## tungsten triselenide (WSe$_3$) (space group P2$_1$), treated as non-magnetic
r2SCAN+rVV10 results
mass density: 7.45 g/cm³
cohesive energy per atom: 4.57 eV atom⁻¹

## Mn$_3$Nb$_2$Ge (space group P6$_3$/mmc)
r2SCAN results
G-modulus: 101 GPa
elastic modulus: 241 GPa

## TiGe5 (space group P21/m)
r2SCAN results
E$_{form}$: -0.2 eV atom⁻¹

## zinc tin antimonide (ZnSnSb$_2$) (space group F$\bar{4}$3m)
r2SCAN+rVV10 results
E$_{form}$: 0.0 eV atom⁻¹

## iron(I) hydride (FeH) (space group Fm$\bar{3}$m)
r2SCAN results
largest site-resolved magnetic moment: 2.48 Bohr magnetons
magnetization: 2.18 T
abs((N_↑ − N_↓)/(N_↑ + N_↓)) at E$_F$: 59 %
energetic preference for ferromagnetism over the lowest-lying alternative ordering: 73 meV per magnetic atom
measured: FeH (P63/mmc): ordered moment 2.2 μB (powder, for Fe); FeH (ε' (double hcp), P63/mmc): saturation moment per atom 1.1 μB (0 K, approximate, x about 1)

## LiHfPtAl (space group F-43m)
r2SCAN results
mass density: 10.91 g/cm³
energy above the convex hull of competing phases: -110 meV per atom
cohesive energy per atom: 5.27 eV atom⁻¹

## tetragonal barium dicarbide
HSE06 results
calculated minimum direct band gap: 3.47 eV

## BaCu$_2$B$_2$O$_6$ (space group I$\bar{4}$2m)
HSE06 results
mean AM spin splitting at the HSE06 level: 0.007 eV